Compound; Symmetry; Case; experiment; Functional; Remark; Result
molybdenum disulphide; P-6m2, no. 187; at 2 GPa; MoS2 (2H, P63/mmc) at ambient pressure: hole mass = 0.8 m_e (in the basal plane, 20 K, ARPES); vdW-DF-cx; -; directionally averaged hole effective mass (harmonic mean) 0.759 m0
strontium calcium indium oxide SrCa2In4O9; R32, no. 155; -; -; r²SCAN; doubtful; directionally averaged hole effective mass (harmonic mean) 1.903 m0
lithium scandium lead oxide LiScPb2O6; R3, no. 146; -; -; TASK; doubtful; directionally averaged hole effective mass (harmonic mean) 2.960 m0
barium scandium oxide Ba3Sc4O9; R-3, no. 148; -; -; r²SCAN; doubtful; directionally averaged hole effective mass (harmonic mean) 1.486 m0
C6H6GaIO2; P-1, no. 2; -; -; HSE06+D3; doubtful; directionally averaged hole effective mass (harmonic mean) 4.170 m0
lithium lanthanum nickel silicide LiLaNiSi; F-43m, no. 216; -; -; GGA-PBEsol; -; directionally averaged hole effective mass (harmonic mean) 0.914 m0
perovskite KTO; -; -2% biaxial strain in the (110) plane; -; GGA-PBEsol; doubtful; directionally averaged hole effective mass (harmonic mean) 1.446 m0
magnesium acetylide; P42/mnm, no. 136; -0.75% biaxial strain in the (110) plane; -; HSE; doubtful; directionally averaged hole effective mass (harmonic mean) 1.319 m0
B2 magnesium oxide; -; at 16 GPa; -; WC; -; directionally averaged hole effective mass (harmonic mean) 1.080 m0
calcium cadmium niobium oxide CaCdNb4O12; C2/m, no. 12; -1% uniaxial strain along [010]; -; r²SCAN; doubtful; directionally averaged hole effective mass (harmonic mean) 1.925 m0
Pb4 S13 Sb6; P1, no. 1; at 0.5 GPa; -; rVV10; -; directionally averaged hole effective mass (harmonic mean) 1.256 m0
Li3CuCl6; R3; -; -; GGA-PBEsol; doubtful; directionally averaged hole effective mass (harmonic mean) 2.094 m0
corundum-type indium(III) sulfide; -; +5.4% shear strain between [11-20] and [1-100]; -; GLLB-SC; -; directionally averaged hole effective mass (harmonic mean) 0.700 m0
hafnia; Pbcn, no. 60; -0.75% uniaxial strain along [001]; -; HSE; doubtful; directionally averaged hole effective mass (harmonic mean) 2.744 m0
stibnite antimony sulfide; -; +1.5% uniaxial strain along [001], other dimensions held; -; rev-vdW-DF2; -; "directionally averaged hole effective mass (harmonic mean) 0.795 m0; total energy per atom referenced to zero strain 0.848 meV/atom; uniaxial stress σ (positive in tension) 0.776 GPa"
bismuth(III) selenide; P31c, no. 159; -1% biaxial strain in the (10-10) plane; unstrained Bi2Se3 (R-3m): hole mass = 0.12 m_e; r²SCAN+rVV10; doubtful; directionally averaged hole effective mass (harmonic mean) 0.742 m0